Simulation summary

Compound & Symmetry & Case & lab value & Functional & Remark & Result \\
\hline
trigonal CO₂ & P3₂21 & - & - & DFT-r2SCAN & - & calculated E_g 7.02 eV \\
orthorhombic AgAu₂Sn & Amm2 & +4.5% uniaxial strain along [001] & - & DFT-PBEsol & - & longest Au–neighbour distance in the first coordination sphere 3.230 Å; average transverse strain -1.776 % \\
rock-salt CHf & Fm3̄m & - & formation enthalpy = -230.3 kJ/mol (B1, 298 K) & MACE-MPA-0 (machine-learned potential) & - & ΔE_f -1.03 eV per atom \\
ZrV4N5 & I4/mmm & - & - & DFT (LDA) & - & ΔE_f -1.48 eV per atom \\
Sr2ZrSnO6 & I4/m & - & - & MACE-MPA-0 (machine-learned potential) & - & lowest ω_opt(Γ) (< 0 if imaginary) -80.54 cm⁻¹ \\
trigonal S₂Ti & P3̄m1 & - & - & PBE+D2 & without LO-TO splitting & top zone-centre optical mode 364 cm⁻¹ \\
orthorhombic P & Cmce & -0.5% biaxial strain in the (010) plane & P (A17, Cmce): a = 3.31 Å (293 K, on the paper's own axes); unstrained P (A17, Cmce): density = 2.69 g/cm³ (293 K) & PBE+D3(BJ) & - & lattice parameter along the a axis 3.311 Å; unit cell dimension b 10.19 Å; lattice constant c 4.139 Å; D_calc 2.946 g/cm^3; mean NN distance 2.226 Å; shortest bond length from P to its first coordination sphere 2.226 Å \\
rhombohedral Sb₂Te₃ & R3̄m & +3% biaxial strain in the (0001) plane, other dimensions held & unstrained Sb2Te3 (rhombohedral, R-3m): highest zone-centre phonon = 165 cm⁻¹ (Raman spectroscopy) & PBE+D3(BJ) & without LO-TO splitting & top zone-centre optical mode 157 cm⁻¹ \\